Computed values

According to r2SCAN+D4, C16H6S6 [C2/c, No. 15] has a volume per atom of 12.6 Å3/atom. Measurements on it find a volume of 12.73 Å³/atom (160 K, diffraction).
According to DFT-r2SCAN, Pb4BiSbBr2 [P-1] has a volume per atom of 34.2 Å3/atom.
At the DFT-PBEsol level, CuCdAlSe3 [Cm, No. 8] shows a volume per atom of 23.4 Å3/atom.
According to DFT-r2SCAN, In2Ga3As4Sb [I-4m2, No. 119] has a volume per atom of 26.2 Å3/atom.
At the DFT-PBEsol level, MoCo5Pt6 [Immm, No. 71] (4 GPa) shows a volume per atom of 13.0 Å3/atom.
At the DFT-r2SCAN level, VRuCrPt [Pmmm, No. 47] shows a volume per atom of 13.3 Å3/atom.
At the MACE-MPA-0+D3(BJ) (machine-learned potential) level, MgCdSn4O6 [Pm, No. 6] (under biaxial strain of +1% in the (001) plane) shows a volume per atom of 17.5 Å3/atom.
According to PET-OMat-S (machine-learned potential), Nb4GaC2Sb [P-6m2, No. 187] (3 GPa) has a volume per atom of 15.2 Å3/atom.
According to GAM, Hg4STe3 [P-43m, No. 215] has a volume per atom of 36.5 Å3/atom.
At the r2SCAN+D3(BJ) level, C20H20F6O4PS12 [P-1, No. 2] shows a volume per atom of 11.7 Å3/atom. When it is measured, the volume is 12.20 Å³/atom (293 K, diffraction).
At the rev-vdW-DF2 level, Kr [P6_3/mmc, No. 194] (4 GPa) shows a volume per atom of 32.0 Å3/atom.
At the DFT-PBEsol level, Ti4W5 [P-3m1, No. 164] (under biaxial strain of +2% in the (10-10) plane) shows a volume per atom of 15.8 Å3/atom.
At the DFT-r2SCAN level, Ca4Zr3O10 [I4/mmm, No. 139] shows a volume per atom of 14.1 Å3/atom.
At the DFT-r2SCAN level, PtPd2Tl [P4/mmm, No. 123] shows a volume per atom of 16.7 Å3/atom.
According to DFT-PBEsol, Pt2Si [P-62m, No. 189] has a volume per atom of 14.4 Å3/atom. In the lab, Pt2Si (I4/mmm) shows a volume of 15.49 Å³/atom (diffraction).
At the DFT-PBEsol level, Hf5TaVC3 [P3m1, No. 156] shows a volume per atom of 15.5 Å3/atom.